First-principles data

HfZrSi2O8 (I-4m2); PBE0@PBE; calculated minimum direct band gap: 8.172 eV
Al7InN4P4 (Cm), +1% equibiaxial strain in (010); r2SCAN+D3(BJ); calculated minimum direct band gap: 0.624 eV
Li7NbO6 (R3), +3% equibiaxial strain in (10-10), other strain components zero; HSE06@PBE; calculated minimum direct band gap: 5.969 eV
rhombohedral potassium niobate; DFT-PBE; calculated minimum direct band gap: 3.341 eV
Ba2SrHf3O9 (P4/mmm); HSEsol; calculated minimum direct band gap: 5.306 eV
wurtzite AlAs (P63mc), +1.5% uniaxial strain along [1-100]; DFT-HSE06; calculated minimum direct band gap: 2.398 eV; vs measured: unstrained AlAs (F-43m): smallest direct gap = 3.02 eV (300 K)
hafnium titanate (P21/m); SCAN; calculated minimum direct band gap: 3.893 eV
InSbSe3 (R3m); r2SCAN+D3(BJ); calculated minimum direct band gap: 0.768 eV; vs measured: InSbSe3 (Pnma): band gap = 0.92 eV (optical measurement)
marcasite-type osmium diantimonide; DFT-HSE06; calculated minimum direct band gap: 1.341 eV
Al6N5As (R32); DFT-r2SCAN; calculated minimum direct band gap: 1.103 eV
Mg8S7Se (P3m1); HSE06@PBE; calculated minimum direct band gap: 3.724 eV
cubic aluminum antimonide, [110] axis strained uniaxially by +1.6%; GW (G₀W₀@PBEsol); calculated minimum direct band gap: 1.897 eV; vs measured: unstrained AlSb (F-43m): smallest direct gap = 2.32 eV